Calculated properties

[GGA-PBEsol] AlO6TlZr2 (space group Amm2) (remark: doubtful): hole effective mass (harmonic mean over directions) = 1.143 m_0
[r²SCAN] Heusler AlMn2V (space group Fm-3m) (remark: doubtful): average volume per atom = 13.9 Å3/atom
[LDA] Pb5SiSn2 (space group P3m1): average volume per atom = 35.9 Å3/atom
[rev-vdW-DF2] IPSn2 (space group Pmc2_1), -2.25% biaxial strain in the (100) plane: DOS(EF) = 0.220 states/eV per atom, total energy per atom referenced to zero strain = 3.221 meV per atom, average of the two in-plane principal stresses (tension taken as positive) = -0.760 GPa
[RPBE] GeNi4Si3 (space group R3), -1% biaxial strain in the (11-20) plane: average volume per atom = 12.2 Å3/atom
[GW (G0W0@PBE)] CsI (space group Fm-3m): calculated band-gap energy = 5.99 eV [experiment: CsI (Pm-3m): optical gap 5.88 eV (9 K, three-photon spectroscopy)]
[PET-OMat-S (machine-learned potential)] H2LiN (space group I-4), at 2 GPa: average volume per atom = 7.6 Å3/atom [experiment: H2LiN (I-4) at ambient pressure: volume 8.15 Å³/atom (diffraction)]
[GGA-PBE] K2PdC2 (space group P-3m1), -1.5% biaxial strain in the (10-10) plane: calculated band-gap energy = 1.21 eV [experiment: K2PdC2 (P-3m1): optical gap 2.55 eV (at the absorption edge's inflection point, at an unstated temperature, by diffuse reflectance, on a powder)]
[PBE+D3(BJ)] Bi2Sb2Se3Te3 (space group Cm): formation energy from the elements = -0.23 eV per atom
[r²SCAN] LiS6SbTi2 (space group R3) (remark: doubtful: it includes the strain energy of another functional's geometry): formation energy from the elements = -1.17 eV per atom
[GGA-PBE] Cd4MgO5 (space group R3m): mass density = 5.779 g/cm3, average distance from each atom to its closest neighbor = 2.148 Å, a-axis length = 3.535 Å, c = 44.13 Å, average of the 4 shortest interatomic distances from the Cd site = 2.209 Å
[PET-OMat-S (machine-learned potential)] Ag2H4Pd (space group I4/mmm): lowest zone-centre optic mode frequency (negative when imaginary) = -343.6 1/cm
[LDA] Au4Cu3PdSn4 (space group C2/m), -3.6% uniaxial strain along [001], other dimensions held (remark: doubtful): total energy per atom referenced to zero strain = 13.85 meV per atom
[HSE06@PBE] O2SnZn (space group Pm), on the lattice of CdSnO2: calculated band-gap energy = 1.44 eV
[r²SCAN0] rock-salt CdO: calculated band-gap energy = 1.82 eV [experiment: optical gap 2.1 eV (mostly optical values, may exceed electronic gap)]
[r²SCAN] stannite-type Cu2GeSe4Zn: mass density = 5.536 g/cm3, average distance from each atom to its closest neighbor = 2.406 Å, a-axis length = 5.580 Å, c = 11.20 Å, average of the 4 shortest interatomic distances from the Ge site = 2.413 Å [experiment: density 5.48 g/cm³ (stannite, pycnometry), a = 5.62, c = 11.06 Å (stannite)]
[GGA-PBEsol] AlGa2InS6 (space group R3), +1.8% shear strain between [0001] and [1-100]: total energy per atom referenced to zero strain = 0.439 meV per atom, tangential stress = 0.420 GPa
[SevenNet-0 (machine-learned potential)] Mo3Nb (space group P4/mmm): average volume per atom = 16.4 Å3/atom
[GGA-PBEsol] B11 CuTi: mass density = 6.690 g/cm3, average distance from each atom to its closest neighbor = 2.566 Å, a-axis length = 3.077 Å, c = 5.843 Å, minimum distance from Cu to any other atom = 2.524 Å [experiment: a = 3.108 Å (B11); CuTi (amorphous): density 6.25 g/cm³]
[GLLB-SC] GeSiN2O (space group Cm): calculated min. direct gap = 5.869 eV
[GGA-PBE] FePd (space group Pm-3m) (remark: not the ground state): mass density = 9.511 g/cm3, average distance from each atom to its closest neighbor = 2.640 Å, a-axis length = 3.049 Å, minimum distance from Pd to any other atom = 2.640 Å
[MACE-MPA-0 (machine-learned potential)] Mo6W (space group R-3), -2% biaxial strain in the (0001) plane: average volume per atom = 15.5 Å3/atom
[PET-OMat-S (machine-learned potential)] BaEuNi4P4 (space group C2/m): average volume per atom = 17.2 Å3/atom
[SCAN] BaFe2TiO6 (space group R3), +1% uniaxial strain along [0001] (remark: doubtful): average electron effective mass = 4.78 m_0
[LDA] GaN2Sc (space group P4/mmm): average volume per atom = 10.2 Å3/atom
[GGA-PBE] LaNaOS (space group P4/nmm): mass density = 4.323 g/cm3, average distance from each atom to its closest neighbor = 2.568 Å, a-axis length = 4.125 Å, c = 9.479 Å, average of the 8 shortest interatomic distances from the Na site = 2.832 Å
[revPBE] hcp Nb (space group P63/mmc) (remark: doubtful: it includes the strain energy of another functional's geometry): total energy with respect to the body-centered cubic phase = 289.8 meV per atom
[r²SCAN+rVV10] Au4SnSiSb4 (space group Amm2) (remark: doubtful): density of states N(E) averaged over approximately EF ± 0.2 eV = 0.478 states/eV per atom
[MACE-MPA-0 (machine-learned potential)] N2NbTi (space group R-3m) (remark: without LO-TO splitting): maximum zone-center phonon frequency (no LO-TO splitting) = 518 1/cm
[GW (G0W0@PBE)] AlInP2 (space group P-4m2), +2.4% uniaxial strain along [001]: calculated min. direct gap = 2.397 eV [experiment: In0.5Al0.5P (zincblende random alloy, F-43m): smallest direct gap 2.6 eV (film, low-temperature optical absorption)]
[HSE06@PBE] Te2MoO9 (space group Cmmm): calculated band-gap energy = 1.59 eV
[GGA-PBEsol] GeN8Si3Sn2 (space group Pm): average electron effective mass = 0.34 m_0